Simulation summary

| crystal | space group | system | experimental value | method | remark | highest Γ-point phonon frequency [cm-1] |
|---|---|---|---|---|---|---|
| CdI2-type PdTe₂ | - | (0001) plane strained biaxially by -2% | - | PET-OMAD-S (machine-learned potential) | without LO-TO splitting | 183 |
| LiAuCuIn | No. 216 | - | - | PET-OMat-S (machine-learned potential) | without LO-TO splitting | 347 |
| In₂GeSiO₇ | No. 8 | - | - | SevenNet-l3i5 (machine-learned potential) | without LO-TO splitting | 1031 |
| AlSb | No. 216 | +3% (001) biaxial strain, out-of-plane dimension fixed | unstrained AlSb (F-43m): highest zone-centre phonon = 319 cm⁻¹ (infrared reststrahlen reflectivity) | DFT-LDA | without LO-TO splitting | 296 |
| YScN₂ | No. 123 | - | - | DFT-LDA | without LO-TO splitting | 542 |
| Pd3Au3Sn2 | Amm2 | - | - | PET-OMat-S (machine-learned potential) | without LO-TO splitting | 157 |
| GaAlPSb | Pmm2 | - | - | DFT (PBEsol) | without LO-TO splitting | 396 |
| ordered Cd₀.₅Zn₀.₅Se | No. 160 | (0001) plane strained biaxially by +1.5% | - | SevenNet-l3i5 (machine-learned potential) | without LO-TO splitting | 194 |
| ZnHgSeTe | Pmm2 | -1% biaxial strain in the (100) plane | - | SevenNet-0 (machine-learned potential) | without LO-TO splitting | 161 |
| 2H-SiC | No. 186 | (0001) plane strained biaxially by -0.75% | unstrained SiC (3-layer polytype, F-43m): highest zone-centre phonon = 795 cm⁻¹ (Raman) | rSCAN | without LO-TO splitting | 856 |
| Mn₅Co₄Pd | No. 83 | - | - | MACE-MPA-0 (machine-learned potential) | without LO-TO splitting | 270 |
| Fe₂Co₃MnNi₂ | No. 47 | - | - | PET-OMat-S (machine-learned potential) | without LO-TO splitting | 285 |
| FeTeSe | Pmn21 | +1.5% uniaxial strain along [010] | - | DFT (PBE) | without LO-TO splitting | 274 |
| ZrS2 | Pca21 | +0.75% uniaxial strain along [100] | unstrained ZrS2 (P-3m1): highest zone-centre phonon = 335 cm⁻¹ (Raman at room temperature) | DFT (PBEsol) | without LO-TO splitting | 374 |
| zinc blende Si₀.₅Ge₀.₅ | - | - | Si0.5Ge0.5 (diamond-type random alloy, Fd-3m): highest zone-centre phonon = 490 cm⁻¹ (film, 300 K, Raman scattering) | GFN1-xTB (tight binding) | without LO-TO splitting | 332 |
| WCu | P4/nmm | - | - | PET-OMat-S (machine-learned potential) | without LO-TO splitting | 224 |